[SG4] La6SbBi5 in C2/m: D(E) averaged from about 0.4 eV below to about 0.4 eV above EF = 0.219 states/eV per atom
[optB88-vdW] scheelite-type BaMoO4, Lu substituting for Mo, 1/4 substitution: total spin magnetic moment of the cell = 3 μB, highest spin moment of any atom = 0.453 μB
[r²SCAN] AlB2-type ScB2, Se substituting for B, 1/16 substitution: substitutional energy = 1.9 eV
[r2SCAN+rVV10+SOC] Mo2Ru3Ni3 in P-6m2, Pt substituting for Ru, 1/9 substitution: D(E) averaged from about 0.4 eV below to about 0.4 eV above EF = 0.787 states/eV per atom
[HSE] inverse trirutile Cr2WO6 in P42/mnm, (100) surface, 9.1 Å film (remark: not the ground state): surface formation energy = 1.3 J/m²
[SG4] Ti4Nb4Rh in I4/mmm, (100) surface, 9.6 Å film (remark: doubtful: it includes the strain energy of another functional's geometry): surface formation energy = 2.2 J/m²
[r²SCAN] Al3P2As in P3m1, neutral H interstitial, 24-atom cell: maximum host-atom displacement = 0.597 angstrom
[r2SCAN+SOC] La2Rh3PtP4 in C222, neutral vacancy on the La sublattice, 30-atom simulation cell, with respect to the elemental phases (remark: doubtful: it includes the strain energy of another functional's geometry): energy of formation = 5.1 eV
[GGA-PBEsol] BiTeS in C2/m: unit-cell edge length a = 14.78 angstrom, lattice parameter b = 4.262 angstrom, c lattice constant = 5.627 angstrom, theoretical density = 6.918 g/cm³, mean nearest-neighbour (NN) spacing = 2.758 angstrom, β angle of the conventional unit cell = 93.13 °
[r²SCAN] YNpSb2 in P4/mmm, Nb substituting for Np, 1 in 8: D(E) averaged from about 0.4 eV below to about 0.4 eV above EF = 0.376 states/eV per atom, DOS spin polarization near EF = 71.38 %, highest spin moment of any atom = 3.820 μB
[r²SCAN] BaSr3Cu2 in C2/m, Zn substituting for Cu (site 2 of 2), 1/12 substitution: D(E) averaged from about 0.4 eV below to about 0.4 eV above EF = 0.878 states/eV per atom
[r²SCAN] TaV2SnS8 in P2/m: calculated Eg = 0.0 eV
[DFT-LDA] MgCd5HgTe7 in P1, As substituting for Te (site 5 of 7), 1/14 substitution (remark: doubtful: it includes the strain energy of another functional's geometry): substitutional energy = 1.4 eV
[GGA-PBEsol] MgZn3Se2Te2 in Cmm2: unit-cell edge length a = 8.364 angstrom, lattice parameter b = 8.458 angstrom, c lattice constant = 5.919 angstrom, theoretical density = 5.026 g/cm³, mean nearest-neighbour (NN) spacing = 2.527 angstrom, mean interatomic distance between tellurium and its 4 nearest neighbouring atoms = 2.641 angstrom
[HSE] Cs3IrF6 in C2/m, (010) face, 9.6-Å-thick slab: conduction band minimum below the vacuum level = 1.5 eV
[vdW-DF-cx] BaZrP2 in R-3m, (11-20) face, 5.9-Å-thick slab: E_vac − EF = 3.1 eV
[DD-RSH-CAM] M'-type YTaO4, Ir substituting for Y, 1/4 substitution: calculated largest gap near EF = 5.029 eV, calculated HOMO-LUMO energy gap ΔEHL = 5.029 eV; vs experimental value: YTaO4 (P2/c): optical gap = 5.1 eV (at an unstated temperature, from absorption and luminescence, on a powder)
[r2SCAN+rVV10] CsRbK4Br6 in C2/m: directional harmonic mean hole mass ⟨1/mh*⟩⁻¹ = 1.469 mₑ
[r²SCAN] Pb4Sn4S4Te3Se in Cm: conduction-band effective mass = 0.17 mₑ
[GGA-PBEsol] Au3Bi5Sb in P31m: unit-cell edge length a = 6.773 angstrom, c lattice constant = 5.902 angstrom
[GGA-PBEsol] Hf2TaNbC4 in I4/mmm, neutral N interstitial, 32-atom simulation cell, with respect to the elemental phases: energy of formation = 3.5 eV
[r2SCAN+D3(BJ)] ZrNbSe2Te2 in P2/m, neutral vacancy on the Te sublattice, periodic cell with 24 atoms: D(E) averaged from about 0.4 eV below to about 0.4 eV above EF = 0.505 states/eV per atom
[AM05] V2Pd3 in I4/mmm: D(E) averaged from about 0.4 eV below to about 0.4 eV above EF = 1.005 states/eV per atom
[SevenNet-l3i5 (machine-learned potential)] antifluorite Mg2Ge, Zr substituting for Mg, 1/16 substitution: substitutional energy = 0.5 eV
[r²SCAN] Ti4C2AsSe in P-6m2, neutral Se interstitial, 32-atom cell: maximum host-atom displacement = 3.109 angstrom
[r²SCAN] delafossite PtCoO2: unit-cell edge length a = 2.822 angstrom, c lattice constant = 17.80 angstrom; vs experimental value: a = 2.823, c = 17.808 Å (delafossite, hexagonal setting, powder XRD)
[HSE] Rb3KH4 in Pm-3m, neutral vacancy on the K sublattice, periodic cell with 32 atoms: calculated largest gap near EF = 3.827 eV, calculated HOMO-LUMO energy gap ΔEHL = 0.000 eV, highest spin moment of any atom = 0.094 μB
[GGA-PBEsol] KLaZr2O6 in C2/m: mean atomic volume = 19 A^3/atom
[vdW-DF2] NaF3 in R-3m (remark: without LO-TO splitting): highest Γ-point phonon frequency = 470 cm^-1
[r²SCAN] TiIr2In in P4/mmm: mean atomic volume = 16 A^3/atom
[BEEF-vdW] Ag2GaAlO4 in I-4, neutral vacancy on the Ag sublattice (site 2 of 2), periodic cell with 32 atoms: total spin magnetic moment of the cell = 0.997 μB, highest spin moment of any atom = 0.081 μB
[HSE] K4AgCl5 in I4, (100) face, 4.8-Å-thick slab: IP = 5.9 eV